Simulation summary

Calculations on the (110) surface of YScN2 (space group P4/mmm) (9.5 Å film) with PBE yield a γ_surf of 0.90 J m-2.

Experiment gives the (110) surface of ZnS (F-43m) an electron affinity of 3.8 eV ((110) face, photoemission ionisation energy minus band gap). With HSE06@PBE, we obtain for a (110)-oriented zincblende ZnS surface (11.6 Å thick layer) an EA of 3.50 eV.

With LDA, we obtain for Hf substituting for Zr in ordered Zr0.5Ti0.5N (space group R-3m) (1-in-7 replacement) a density of states N(E) averaged over approximately EF ± 0.4 eV of 0.382 states/eV per atom.

In experiments on AlN (P63mc), the ionisation energy is 9.5 eV (air-exposed epitaxial film, unchanged after sputter and anneal, synchrotron ARUPS). Calculations on the (110) surface of AlN (space group Fm-3m) (11.5 Å film) with LDA yield an E_vac − E_VBM of 4.77 eV.

With PBE, we obtain for a two-dimensional structure of BiTaS4 (space group Cm) (2-layer) (remark: doubtful: the cells may differ in a second way, such as a distortion that only some of them made, so their differences needn't come from the stated change) a density of states N(E) averaged over approximately EF ± 0.2 eV of 0.313 states/eV per atom.

With PBEsol, we obtain for a (001)-oriented TaSi2 surface (space group I4/mmm) (4.1 Å thick layer) a mean nearest-neighbor separation of 2.507 angstrom, a geometric slab thickness excluding atomic radii of 2.455 angstrom and a minimum interatomic distance of 2.455 angstrom.

Calculations on Nb substituting for Hf (site 3 of 3) in Hf5Al2C3 (space group R-3m) (20% Nb doping) with vdW-DF yield a density of states N(E) averaged over approximately EF ± 0.4 eV of 0.307 states/eV per atom.

Calculations on the (001) surface of NbWTi2O8 (space group Immm) (6.8 Å film) with r2SCAN yield an electron work function of 4.46 eV.